DFT results

At the QSGW level, PbBr4 in C2/c (at 8 GPa) shows a computed smallest direct gap of 2.702 eV.
At the N12 level, AlGa3N4 in Amm2 shows a computed smallest direct gap of 2.588 eV. In experiments on AlGa3N4 (alloy, P63mc), the band gap is 3.95 eV (film, 106 nm, 300 K, spectroscopic ellipsometry).
At the rev-vdW-DF2 level, HfTiS3Se in Pm (+1% biaxial strain in the (100) plane) (remark: doubtful: the gap is so narrow that the bands may be crossed or inverted) shows a computed smallest direct gap of 0.267 eV.
According to hybrid DFT (HSE06), Y2Zr2Se7 in C2/m has a computed smallest direct gap of 1.926 eV.
At the AM05 level, Ag4Zn2TiGeTe8 in C2 shows a computed smallest direct gap of 0.526 eV.
At the TASK level, 2H-YCuO2 in P63/mmc shows a computed smallest direct gap of 3.529 eV.
At the RS-DDH level, Cs3KRb2O6 in Imm2 shows a computed smallest direct gap of 4.554 eV.
According to TM, CS14 in R-3m has a computed smallest direct gap of 2.794 eV.
According to hybrid DFT (HSE06), K4Li2AlGaP4 in I222 (under biaxial strain of -1.5% in the (001) plane) has a computed smallest direct gap of 2.617 eV, an energy relative to the unstrained cell of 2.361 meV/atom and a mean in-plane stress, positive in tension of -1.049 GPa.
According to hybrid DFT (HSE06), Zn2HgSe2Te in Cm has a computed smallest direct gap of 1.183 eV.
At the MS1 level, BaAl2TiO6 in R32 shows a computed smallest direct gap of 2.032 eV.
At the hybrid DFT (HSE06) level, ZnWN2 in P6_3mc (under 5 GPa) (remark: doubtful) shows a computed smallest direct gap of 2.017 eV.
At the r2SCAN+rVV10 level, Sr3PbH2 in Cmcm shows a computed smallest direct gap of 0.381 eV.
According to SCAN+rVV10, Sr6TeS4Se in C2/m (under 2 GPa) has a computed smallest direct gap of 2.748 eV.
According to hybrid DFT (HSE06), sphalerite ZnSe (strained +3.6% in shear between [110] and [001]) has a computed smallest direct gap of 2.228 eV, an energy relative to the unstrained cell of 3.731 meV/atom and a shear stress of 1.433 GPa. As measured, unstrained ZnSe (zincblende, F-43m) has a band gap of 2.7 eV (298 K).
According to DFT (r2SCAN), CO2 in Cmce (at 0.5 GPa) has a computed smallest direct gap of 7.881 eV.
At the GLLB-SC level, MgCdSeTe in R3m (under biaxial strain of -2% in the (10-10) plane) shows a computed smallest direct gap of 2.182 eV.
At the HSE06+D3 level, HRhS2 in Pmn21 (-1.6% biaxial strain in the (010) plane) shows a computed smallest direct gap of 1.770 eV, an energy relative to the unstrained cell of 4.812 meV/atom and a mean in-plane stress, positive in tension of -3.292 GPa.
According to HSE06+D3, WSSe in P3m1 (+0.75% biaxial strain in the (0001) plane) has a computed smallest direct gap of 1.077 eV, a hole mass (harmonic mean over directions) of 0.774 m_e, an energy relative to the unstrained cell of 1.772 meV/atom and a mean in-plane stress, positive in tension of 2.066 GPa. Measurements on WSSe (alloy, P63/mmc) find an optical gap of 1.77 eV (1 layer, micro-photoluminescence peak).
According to hybrid DFT (HSE06), CsKAu2Cl8 in C2 (strained +4.5% in shear between [010] and [001]) has a computed smallest direct gap of 3.333 eV, an energy relative to the unstrained cell of 1.122 meV/atom and a shear stress of 0.248 GPa.
At the DFT (PBEsol) level, MgHgZnCdS4 in Cm shows a computed smallest direct gap of 1.000 eV.
At the DFT (PBEsol) level, TaVP2O10 in P4mm (under 2 GPa) shows a computed smallest direct gap of 1.695 eV.
At the hybrid DFT (HSE06) level, SnGe3Se3Te in Amm2 shows a computed smallest direct gap of 0.590 eV and a median energy of the optical transitions of 2.222 eV.
At the optB88-vdW level, C14H12F12I2N2 in P-1 shows a computed smallest direct gap of 3.835 eV.